With GGA-PBEsol, we obtain for Sn2TiO4 (tin titanium oxide) (P4_2/mbc) (+4.5% biaxial strain in the (001) plane) a computed band gap of 1.2 eV. As measured, unstrained Sn2TiO4 (P42/mbc) has a band gap of 1.5 eV (powder, surface photovoltage spectroscopy).

With DD-PBE0, we obtain for Mg2AlSbN4 (Pmn2_1) (+1.5% uniaxial strain along [001]) a computed band gap of 3.3 eV.

Calculations on Pb7SnS6Se2 (C2/m) (-1% biaxial strain in the (100) plane) with GW (G₀W₀@r2SCAN) yield a computed band gap of 0.3 eV.

Calculations on ZrSi3O8 (Cmmm) with QSGW yield a computed band gap of 6.4 eV.

With PBEsol+SOC, we obtain for YHg2Al2 intermetallic (I4/mmm) a computed band gap of 0.0 eV.

With HSE, we obtain for Ga8P7Sb (I-42m) (-1.6% biaxial strain in the (001) plane) a computed band gap of 1.8 eV.

Calculations on Ba4Mg3Li intermetallic (P4/mmm) with r2SCAN+SOC yield a computed band gap of 0.0 eV.

Calculations on Ca3MgSi6 (calcium magnesium silicide) (Pm) with GGA-PBEsol yield a computed band gap of 0.0 eV.

Calculations on AlPSe (P21/m) with HSE06+D3 yield a computed band gap of 1.6 eV.

Calculations on SiHBr3 (P63) (at 8 GPa) with r2SCANh yield a computed band gap of 5.1 eV.

With HISS, we obtain for Sc2TaN3O (Immm) a computed band gap of 1.5 eV.

Calculations on Y4LuP5 (yttrium lutetium phosphide) (I4/m) (+3% biaxial strain in the (001) plane) with GGA-PBEsol yield a computed band gap of 0.0 eV.

With TM, we obtain for WTi2VO8 (tungsten titanium vanadium oxide) (P2/m) a computed band gap of 0.0 eV.

Calculations on xenon (Fm-3m) (at 4 GPa) with HSE06+D3 yield a computed band gap of 7.6 eV. When Xe (solid, Fm-3m) at ambient pressure is measured, the band gap is 9.33 eV.

With HISS, we obtain for HfTa2W8 intermetallic (C2/m) a computed band gap of 0.0 eV.

Calculations on MgGaF5 (C2/c) (-2.4% biaxial strain in the (100) plane) with evGW0@r2SCAN yield a computed band gap of 10.8 eV.